Formula & Symmetry & System & expt. & Method & Remark & Result \\
\hline
face-centered cubic Cu & - & - & volume 11.81 Å³/atom (diffraction) & r²SCAN & - & mean atomic volume 11.6 Å3/atom \\
trigonal Sc$_2$Ge$_2$Te$_5$ & P$\bar{3}$m1 & - & - & rev-vdW-DF2 & - & electron effective mass 0.50 m₀ \\
tetragonal InBi intermetallic & P4/nmm & - & a = 5.01 Å (tetragonal P4/nmm, powder XRD refinement) & GGA-PBEsol & - & unit-cell edge length a 4.888 Å; unit-cell parameter c 4.865 Å; theoretical density 9.252 g/cm³; average nearest-neighbor distance 3.120 Å \\
Pt3Ni2Ge2Si3 & Cmmm & - & - & DFT-LDA & doubtful: it includes the strain energy of another functional's geometry & formation energy -0.29 eV atom⁻¹ \\
trigonal ordered Sc$_{0.5}$In$_{0.5}$N & P3m1 & - & - & r²SCAN & - & mean atomic volume 15.0 Å3/atom \\
Co & Fm-3m & - & Co (cubic close-packed (fcc), nanocrystalline, Fm-3m): ordered moment 1.8 μB (film, 21.6 nm, for Co, 300 K, SQUID magnetometry) & r²SCAN & - & mean density of states in a window of roughly ±0.2 eV centred on E$_F$ 0.648 states/eV per atom; ⟨v$_F$⟩ 5.401 10⁵ m/s; DOS spin polarization near E$_F$ -60.73 %; largest local magnetic moment (spin contribution) 1.891 μ_B \\
orthorhombic niobium molybdenum oxide Nb$_3$MoO$_8$ & Cmmm & - & - & GGA-PBEsol & - & mean density of states in a window of roughly ±0.4 eV centred on E$_F$ 0.463 states/eV per atom; DOS spin polarization near E$_F$ 0.33 %; largest local magnetic moment (spin contribution) 0.762 μ_B \\
monoclinic tantalum niobium titanium carbide Ta$_3$NbTi$_2$C$_6$ & Pm & - & - & SCAN & doubtful: it includes the strain energy of another functional's geometry & formation energy -0.79 eV atom⁻¹ \\
monoclinic gallium aluminum arsenide GaAl$_5$As$_6$ & Cm & uniaxial strain ε = -1% along [100] & - & GFN1-xTB (tight binding) & - & strain energy E$_s$ 0.559 meV/atom; uniaxial stress (+ tensile, − compressive) -0.804 GPa \\
cubic lead tin titanium oxide Pb$_2$SnTiO$_6$ & Fm$\bar{3}$m & (001)-plane biaxial strain: -1.5% & - & GGA-PBEsol & - & calculated bandgap 2.49 eV \\
trigonal SnNbS$_2$Se$_2$ & P3m1 & - & - & optB88-vdW & - & mean atomic volume 23.6 Å3/atom \\
tetragonal gallium aluminum antimonide GaAl$_2$Sb$_3$ & I$\bar{4}$m2 & - & - & DFT-LDA & without LO-TO splitting & highest phonon wavenumber at q = 0 (without LO–TO splitting) 343 cm⁻¹ \\
TiGe & P63/mmc & - & - & GGA-PBE & without LO-TO splitting & highest phonon wavenumber at q = 0 (without LO–TO splitting) 305 cm⁻¹ \\
cristobalite-like BPO$_4$ & - & - & - & HSE & - & calculated lowest direct band-gap energy E$_{dir}$ 9.596 eV \\
rhombohedral ZnSiN$_2$ & R$\bar{3}$m & - & - & vdW-DF2 & - & Debye temperature Θ$_D$ from the average sound velocity 523.0 K \\
monoclinic Pt$_3$NiGe$_2$Si$_2$ & Pm & (100)-plane biaxial strain: +3% & - & PET-OMat-S (machine-learned potential) & - & mean atomic volume 15.9 Å3/atom \\